Simulation summary

Measurements on Rh (Fm-3m) find a volume of 13.75 Å³/atom (diffraction).
Q: What does DFT (r2SCAN) give for Rh in P6₃/mmc, no. 194?
A: The volume is 13.7 Å³/atom.

Task: estimate the r2SCAN+D4 result for WS in P6₃/m, no. 176.
Answer: bulk modulus 41 GPa

Q: What does DFT (r2SCAN) give for MnFe₃Ga(211̄) in P2₁/m, no. 11?
A: The surface energy is 1.92 J/m2.

Q: What does DFT (r2SCAN) give for ZrRhSb(013) in Pnma, no. 62?
A: The surface energy is 1.45 J/m2.

Q: What does DFT (r2SCAN) give for pyrochlore Hg₂Ta₂O₇?
A: The density is 10.09 g/cm³, the energy above competing phases is -23 meV/atom and the cohesive energy is 5.49 eV/atom.

Q: What does r2SCANh give for Na₂Ra₃HgAs₂S₂ in P3̄m1, no. 164?
A: The computed band gap is 1.75 eV.

Task: estimate the r2SCAN+rVV10 result for Ba₄LaSbSe₄ in I4/m, no. 87.
Answer: density 5.21 g/cm³, energy above competing phases 51 meV/atom and cohesive energy 4.84 eV/atom

Q: What does DFT (r2SCAN) give for InPaO4 in C2/c?
A: The formation energy is -3.01 eV/atom.

Experiment gives PbTiO3 (P4mm) a density of 7.9 g/cm³ (single crystal).
Task: estimate the DFT (r2SCAN) result for cubic PbTiO3 in Pm-3m.
Answer: density 8.26 g/cm³, energy above competing phases 30 meV/atom and cohesive energy 5.72 eV/atom

Task: estimate the hybrid DFT (HSE06) result for ordered Ga₀.₇₅Al₀.₂₅N in Amm2, no. 38.
Answer: volume 11.6 Å³/atom

Task: estimate the DFT (r2SCAN) result for the (001) surface of Na₂(NO₂)(NO₃) in C2, no. 5.
Answer: surface energy 0.27 J/m2

Q: What does hybrid DFT (HSE06) give for AgGaSeS in Cc, no. 9?
A: The magnetic moment is 0.00 μB/atom.